First-principles data

When K2AlInSb2 (P2/m) (2 + 2 superlattice) is calculated with HSE, the formation energy is -0.41 eV/atom.
Measurements on Al2Pt (Fm-3m) find a volume of 17.20 Å³/atom (diffraction). We ran HSE on CaF2-type Al$_{2}$Pt and found that its mean atomic volume is 17.1 Å³/atom.
When an isolated sheet of Sb$_{2}$S$_{2}$Te (two layers, parallel, S over Sb) is calculated with rev-vdW-DF2, the interlayer binding energy of the bilayer is 0.287 J m-2.
When Fe$_{6}$WMo (Amm2) (1 + 1 superlattice) is calculated with PET-OMat-S (machine-learned potential), the mean atomic volume is 12.4 Å³/atom.
In experiments on AuSc (Pm-3m), the formation enthalpy is -152 kJ/mol. When AuSc (Pmma) is calculated with SevenNet-l3i5 (machine-learned potential), the formation energy is -0.81 eV/atom.
We ran PET-OMAD-S+D3(BJ) (machine-learned potential) on Au$_{3}$K$_{2}$CsAs$_{2}$ (R$\bar{3}$m) and found that its mean atomic volume is 25.7 Å³/atom.
When RhPtCa$_{2}$Si$_{2}$ (P$\bar{4}$m2) (1 + 1 superlattice) is calculated with r²SCAN, the mean atomic volume is 19.8 Å³/atom.
Measurements on Co2FeAl (alloy, Pm-3m) find a formation enthalpy of -90 kJ/mol (298 K, high-temperature direct synthesis calorimetry). When Co2FeAl (Fm-3m) is calculated with r²SCAN, the formation energy is -0.41 eV/atom.
When Au$_{2}$W$_{3}$Ta$_{3}$ (R$\bar{3}$) (2 + 2 superlattice) is calculated with EAM (force field), the mean atomic volume is 17.9 Å³/atom.
When SnInAu$_{2}$ (P$\bar{6}$m2) (1 + 1 superlattice) is calculated with MS0, the calculated bandgap is 0.00 eV.
We ran SevenNet-0 (machine-learned potential) on GaInPSb (P222$_{1}$) and found that its mean atomic volume is 28.1 Å³/atom.
When La4GeSi3 (Pmm2) is calculated with HSE12s+SOC, the calculated bandgap is 0.00 eV.
We ran GGA-PBEsol on NbAlCo4 (Pmma) (2 + 2 superlattice) and found that its magnetic moment per atom is 0.48 μB/atom.
When ScCdMgN (P2/m) (3 + 3 superlattice) is calculated with r2SCAN+D3(BJ), the density of states within about 0.4 eV of the Fermi energy is 0.598 states/eV per atom.
We ran r²SCAN on rhombohedral MoB$_{2}$ and found that its density of states within about 0.4 eV of the Fermi energy is 0.283 states/eV per atom.
When Mg$_{2}$C (Fm$\bar{3}$m) is calculated with SevenNet-l3i5 (machine-learned potential), the longitudinal acoustic velocity (polycrystalline average) is 9.108 km/s, the polycrystalline shear wave velocity is 5.616 km/s and the Debye temperature (elastic) is 783.6 K.
We ran rev-vdW-DF2 on Ti2Mo2S5Se3 (Cm) and found that its formation energy is -1.00 eV/atom.
When NiCr$_{2}$B$_{2}$ (Immm) is calculated with r2SCAN-L, the density of states within about 0.4 eV of the Fermi energy is 0.652 states/eV per atom.
We ran OFR2 on SrCaAu2Bi2 (P3m1) (2 + 2 superlattice) (remark: doubtful: it includes the strain energy of another functional's geometry) and found that its formation energy is -0.74 eV/atom.
When CoFeTa$_{2}$Zr$_{2}$ (P422) (2 + 2 superlattice) is calculated with EAM (force field) (remark: doubtful: it relaxed to a cell whose proportions differ from the given one's by over 8%), the mean atomic volume is 16.8 Å³/atom.
We ran vdW-DF-C09 on a sheet of LuOBr (two layers, parallel, Br over Lu) and found that its ionization potential (IP) is 7.02 eV.
We ran PET-OMat-S (machine-learned potential) on MnMgSe$_{2}$ (P4/nmm) (2 + 2 superlattice) (remark: not the ground state) and found that its bulk modulus B is 64 GPa.
We ran GGA-PBEsol on Ga$_{2}$Pd$_{2}$ScLa (P$\bar{3}$m1) and found that its formation energy is -0.86 eV/atom.
When HgMgS$_{2}$ (I$\bar{4}$2d) is calculated with SOGGA, the hole effective mass (harmonic mean over directions) is 0.461 m_0.
We ran r²SCAN on AgInAu$_{8}$La$_{2}$ (P$\bar{4}$m2) (2 + 2 superlattice) and found that its ρ is 13.75 g/cm3, its mean distance to the closest neighbouring atom is 2.943 angstrom, its unit cell dimension a is 5.604 angstrom, its c lattice constant is 15.97 angstrom, its average nearest-neighbor distance around Ag (CN = 16) is 3.312 angstrom and its average nearest-neighbor distance around In (CN = 16) is 3.347 angstrom.
We ran MS2 on C15 NbCo2 (Fd-3m) and found that its density of states within about 0.4 eV of the Fermi energy is 1.357 states/eV per atom.
Measurements on WO2 (P21/c) find a volume of 11.09 Å³/atom (diffraction). When rutile WO$_{2}$ is calculated with SCAN, the mean atomic volume is 10.9 Å³/atom.
When Ti$_{2}$PbBaS$_{6}$ (P4/mmm) (2 + 2 superlattice) is calculated with TM, the density of states within about 0.4 eV of the Fermi energy is 0.246 states/eV per atom.
When VTiB$_{2}$ (C2/m) (4 + 4 superlattice) is calculated with PET-OMAD-S (machine-learned potential), the formation energy is -0.88 eV/atom.
We ran MACE-MPA-0 (machine-learned potential) on Al$_{3}$CuRh$_{2}$Pt$_{2}$ (Pmm2) (2 + 2 superlattice) and found that its bulk modulus B is 193 GPa.
When SrCdBiH (P4/nmm) is calculated with PET-OMAD-S (machine-learned potential), the formation energy is -0.50 eV/atom.
When SnSiO4 (Cmmm) is calculated with r²SCAN, the hole effective mass (harmonic mean over directions) is 1.372 m_0.